Cs3Cl2Br (P-6m2), +1.6% uniaxial strain along [0001] by DFT-PBEsol => volume per atom 42.7 Å3/atom
delta′-NbN (P63/mmc), +3% uniaxial strain along [11-20] by DFT-r2SCAN => unit-cell parameter a 2.972 Å, cell length c 5.554 Å, calculated density 8.203 g/cm3, mean nearest-neighbor separation 2.200 Å, minimum first-shell distance around Nb 2.200 Å, distance from Nb to its farthest first-shell neighbor 2.231 Å; vs measured: unstrained NbN (fcc, Fm-3m): density = 8.47 g/cm³; unstrained NbN (δ (NbN II), hexagonal, P63/mmc): a = 2.968, c = 5.535 Å (X-ray powder diffraction)
SOI2 (P21/m), on the lattice of SOBr2 by r2SCAN+D4 => calculated lowest direct band-gap energy E$_{dir}$ 1.115 eV
chromium(III) selenide (Cr$_{2}$Se$_{3}$) (P$\bar{3}$1c) by DFT-PBEsol => volume per atom 19.3 Å3/atom; vs measured: Cr2Se3 (R-3): volume = 19.49 Å³/atom (diffraction)